Calculations on ZnFe2O4 (Imma) with HSE06 yield an average volume per atom of 10.6 Å³/atom. Experimentally, ZnFe2O4 (Fd-3m) has a volume of 10.74 Å³/atom (diffraction).
With HSE06, we obtain for tetragonal Li₁₀SiP₂Se₁₂ (P4₂mc, No. 105) (uniaxial [100] strain of -0.5%) an average volume per atom of 22.4 Å³/atom.
Calculations on hexagonal dipotassium disulfide (P6̄2m, No. 189) with r2SCAN yield an average volume per atom of 30.5 Å³/atom.
With r2SCAN, we obtain for cubic BiIrTi₆ (Pm3̄, No. 200) (P = 6 GPa) an average volume per atom of 16.3 Å³/atom.
With HSE06, we obtain for trigonal Cd₃HgSe₂Te₂ (P3m1, No. 156) an average volume per atom of 32.1 Å³/atom.
With r2SCAN, we obtain for ZrPdSi (Pnma) an average volume per atom of 16.4 Å³/atom.
Calculations on monoclinic Zn₅CdSTe₃Se₂ (Pm, No. 6) with PBEsol yield an average volume per atom of 25.3 Å³/atom.
With r2SCAN, we obtain for orthorhombic Co₂Ru₂NbZr (Imm2, No. 44) an average volume per atom of 14.4 Å³/atom.